First-principles data

| crystal | symmetry | system | theory | remark | result | experimental value |
|---|---|---|---|---|---|---|
| tetragonal CdSn3Te4 | #123 | - | DFT-HSE06 | - | energy of formation -0.3 eV per atom | - |
| orthorhombic BaSSe | #63 | - | vdW-DF3-opt1 | - | hole mass (harmonic mean over directions) 0.556 m_e | - |
| tetragonal Au2BaSn2 | #139 | +4.5% shear strain between [110] and [001] | DFT-PBEsol | - | lowest optical phonon at the zone centre (negative if imaginary) 44.98 cm⁻¹ | - |
| scheelite-type strontium molybdate | #88 | - | DFT-r2SCAN | - | energy of formation -2.8 eV per atom | formation enthalpy -371.3 kcal/mol (298 K) |
| rhombohedral As2PbS4 | #166 | - | r²SCAN+rVV10 | without LO-TO splitting | top optical phonon 307 cm⁻¹ | - |
| tetragonal F5GaIn2 | #107 | -1% uniaxial strain along [110] | DD-RSH-CAM | - | calculated band gap 4.5 eV | - |
| CdZn2SeTe2 | P3m1 | - | DFT-r2SCAN | - | calculated band gap 0.6 eV | - |
| tetragonal Co2NiPd | #99 | - | AM05+SOC | - | net moment 1.1 μB per atom | - |
| monoclinic Gd3Rb2S6Tl | #12 | - | DFT-r2SCAN | - | net moment 1.8 μB per atom | - |
| orthorhombic Ga2InP3 | #36 | - | PET-MAD-S 1.6 (machine-learned potential) | - | energy of formation -0.4 eV per atom | - |
| cubic GaIr2Sc | #225 | +1% biaxial strain in the (110) plane | DFT-PBEsol | - | lowest optical phonon at the zone centre (negative if imaginary) 148.7 cm⁻¹ | - |
| scheelite-type lutetium orthovanadate | #88 | +4.5% shear strain between [100] and [001] | TASK | - | calculated smallest direct gap 3.282 eV | unstrained LuVO4 (I41/amd): band gap 3.87 eV (luminescence excitation spectra) |